Calculated properties

chalcopyrite zinc silicon diarsenide | DD-r²SCANH with spin-orbit coupling | calculated band gap 1.77 eV [measured: band gap = 1.7 eV]
Ta5Re3 in P4/mmm | r2SCAN meta-GGA | calculated band gap 0.00 eV
brannerite-type ZnV2O6 in C2/m | HSE06 hybrid DFT | calculated band gap 3.79 eV [measured: band gap = 2.09 eV (powder, diffuse reflectance)]
tetragonal SmSF in P4/nmm | r²SCAN+rVV10 (remark: 4f levels left out) | calculated band gap 1.61 eV [measured: band gap = 2.53 eV (optical absorption edge)]
GaSiTe in R-3m | an optimally tuned hybrid with spin-orbit coupling | calculated band gap 1.29 eV
orthorhombic Mg3MoN4 in Pmn21 | r²SCAN+rVV10 | calculated band gap 3.46 eV
orthorhombic ZrGe7O16 in Immm | HSE06 hybrid DFT | calculated band gap 3.82 eV
rhombohedral Li2ZrTeO6 in R3 | HSE06 hybrid DFT | calculated band gap 4.86 eV [measured: band gap = 4.08 eV]
α-quartz beryllium difluoride in P3121 | r2SCAN meta-GGA | calculated band gap 9.43 eV
rhombohedral Ho3FeO6 in R-3 | HSE06 hybrid DFT (remark: 4f levels left out) | calculated band gap 3.93 eV
orthorhombic Mg2HgS3 in Cmc21 | DD-r²SCANH with spin-orbit coupling | calculated band gap 3.66 eV
orthorhombic RaBaDy4O8 in Pmc21 | PBE0 (remark: 4f levels left out) | calculated band gap 5.55 eV